Calculated properties

crystal	space group	case	method	computed minimum direct band gap [eV]	experimental value
Ba2ZrSnO6	P4/mmm, #123	in the Pb2ZrSnO6 lattice	HSE06@PBE	5.394	unstrained BaZr0.5Sn0.5O3 (alloy, Pm-3m): band gap 4.2 eV (UV-vis diffuse reflectance at room temperature)
ZnS (zinc(II) sulfide)	P63mc, #186	(0001) biaxial strain, ε = -0.8%	DFT (PBEsol)	2.110	unstrained ZnS (zincblende, F-43m): band gap 3.66 eV (300 K, direct)
InAl3P2As2	Pmm2, #25	(010) biaxial strain, ε = -1.5%	DFT (PBE)	1.189	-
InN	F-43m	-1% biaxial strain in the (001) plane	HSEsol	0.475	unstrained InN (zincblende, F-43m): band gap 0.61 eV (direct)
SnF2 (tin(II) fluoride)	Fm-3m, #225	-	HSE06@PBE	4.429	-
B2 lithium chloride	-	-	GW (G0W0 from PBEsol)	7.354	LiCl (Fm-3m): band gap 9.33 eV
ordered Mg0.75Zn0.25O	R-3m, #166	-	DFT (PBEsol)	3.067	-
ordered Ge1.5Si1.5N4	Cc, #9	-	HSE06@PBE	4.975	-
Sr2ZrTiO6	Pmm2, #25	-	PBE+U	3.076	-
Rb3Cl2I	P-6m2, #187	in the K3Cl2I lattice	DFT (PBE)	3.871	-
HfGeSi2O8	P3m1, #156	at 1.5 GPa	DFT (PBEsol)	4.252	-
GaPO4 (gallium orthophosphate)	I-4, #82	-	HSE06@PBE	6.743	GaPO4 (P3121): band gap 7.1 eV